* Al3Nb4 (space group I4/mmm): DFT (PBEsol) density of states within about 0.2 eV of the Fermi energy 0.963 states/eV per atom
* C4LuMn4Sc (space group F222), under biaxial strain of +3.6% in the (001) plane: DFT (PBEsol) density of states within about 0.2 eV of the Fermi energy 0.815 states/eV per atom, E_strain 32.98 meV per atom, mean in-plane stress σ∥ (positive = tensile) 13.43 GPa
* AgPdSn4 (space group P4/mmm): DFT (PBEsol) density of states within about 0.2 eV of the Fermi energy 0.382 states/eV per atom
* AuPTe (space group Cm), -1.2% uniaxial deformation along [010]: MGGAC density of states within about 0.2 eV of the Fermi energy 0.250 states/eV per atom
* CoIrMnPb (space group F-43m), at the lattice parameters of MnIrCoGe: hybrid DFT (HSE06) density of states within about 0.2 eV of the Fermi energy 0.237 states/eV per atom, spin polarization P close to the Fermi level 33.27 %, polycrystalline shear modulus in the Voigt-Reuss-Hill approximation 93.55 GPa, modulus of elasticity (Hill average) 256.1 GPa, elastic stiffness c11 382.7 GPa, elastic stiffness c12 295.4 GPa
* ordered Ta0.5Nb0.5C (space group Cm), at the lattice parameters of TaNbN2: DFT (PBEsol) density of states within about 0.2 eV of the Fermi energy 0.619 states/eV per atom
* IrNiRu4 (space group P3m1): DFT-LDA density of states within about 0.2 eV of the Fermi energy 0.976 states/eV per atom
* AlB2Mn2 MAB phase (space group Cmmm), (001) biaxial strain, ε∥ = +2.4%, ε⊥ = 0: hybrid DFT (HSE06) (remark: doubtful: the cell isn't fully relaxed) density of states within about 0.2 eV of the Fermi energy 0.118 states/eV per atom, spin polarization P close to the Fermi level 66.99 %, largest local spin magnetic moment μ_spin 0.640 μ_B, E_strain 27.00 meV per atom, mean in-plane stress σ∥ (positive = tensile) 16.11 GPa; vs observed: unstrained AlB2Mn2 (Cmmm): ordered moment = 0.71 μB (for Mn, 1.6 K, neutron powder diffraction)
* RuCu3Al5 (space group I-4m2), -1.2% uniaxial strain along [100]: DFT-LDA density of states within about 0.2 eV of the Fermi energy 0.460 states/eV per atom
* MnNi5Pd2 (space group I4/mmm), at the lattice parameters of MnNi5Cu2: BEEF-vdW density of states within about 0.2 eV of the Fermi energy 1.219 states/eV per atom, spin polarization P close to the Fermi level -3.06 %, largest local spin magnetic moment μ_spin 2.905 μ_B
* MoNbSe4 (space group R3m), under 1.5 GPa pressure: GFN1-xTB (tight binding) density of states within about 0.2 eV of the Fermi energy 0.795 states/eV per atom
* C2Nb3P2Sc (space group P3m1), uniaxially strained by +1% along [1-100], zero transverse strain: DFT (PBEsol) density of states within about 0.2 eV of the Fermi energy 0.230 states/eV per atom, E_strain 1.476 meV per atom, uniaxial normal stress (compression negative) 3.452 GPa
* ScTiZr6 (space group P-6m2): SCAN density of states within about 0.2 eV of the Fermi energy 0.738 states/eV per atom
* Sc4CoNi3 (space group Pmm2): vdW-DF3-opt2 density of states within about 0.2 eV of the Fermi energy 0.809 states/eV per atom
* BaCrS2 (space group P4/nmm): DFT (PBEsol) density of states within about 0.2 eV of the Fermi energy 0.144 states/eV per atom, spin polarization P close to the Fermi level 58.94 %, largest local spin magnetic moment μ_spin 3.343 μ_B, E_MCA (positive: easy axis, negative: easy plane) 0.060 meV per atom, volumetric magnetocrystalline anisotropy Kmc (positive for easy axis, negative for easy plane) 0.419 MJ/m³, orbital magnetic moment of the most magnetic element -0.021 μ_B
* CoGa3Ge2Sc3 (space group P-62m), -1.5% uniaxial deformation along [1-100]: r2SCAN+rVV10 density of states within about 0.2 eV of the Fermi energy 0.276 states/eV per atom, E_strain 1.995 meV per atom, uniaxial normal stress (compression negative) -2.632 GPa
* NbO4Zr (space group R-3m), +2% uniaxial deformation along [0001]: WC density of states within about 0.2 eV of the Fermi energy 1.039 states/eV per atom
* Al4Co3Cu (space group P4/mmm): mBEEF density of states within about 0.2 eV of the Fermi energy 0.358 states/eV per atom
* MoSe2 (space group P4_2/mnm): PBEsol+SOC density of states within about 0.2 eV of the Fermi energy 0.732 states/eV per atom
* Al2Cu3Ti5 (space group P3m1): DFT (r2SCAN) density of states within about 0.2 eV of the Fermi energy 0.735 states/eV per atom
* CdPd3 (space group Pm-3m), at the lattice parameters of Pd3In: r2SCAN-L density of states within about 0.2 eV of the Fermi energy 1.005 states/eV per atom
* MoZn (space group I4/mmm), under biaxial strain of -1% in the (100) plane: optPBE-vdW density of states within about 0.2 eV of the Fermi energy 0.397 states/eV per atom
* CeInZn (space group P6_3/mmc), under biaxial strain of +0.75% in the (11-20) plane: DFT (PBEsol) (remark: doubtful) density of states within about 0.2 eV of the Fermi energy 2.326 states/eV per atom
* LaPtGe2 (space group Cmcm), +1.2% uniaxial strain along [010]: DFT (PBEsol) density of states within about 0.2 eV of the Fermi energy 0.358 states/eV per atom, E_strain 1.028 meV per atom, uniaxial normal stress (compression negative) 1.326 GPa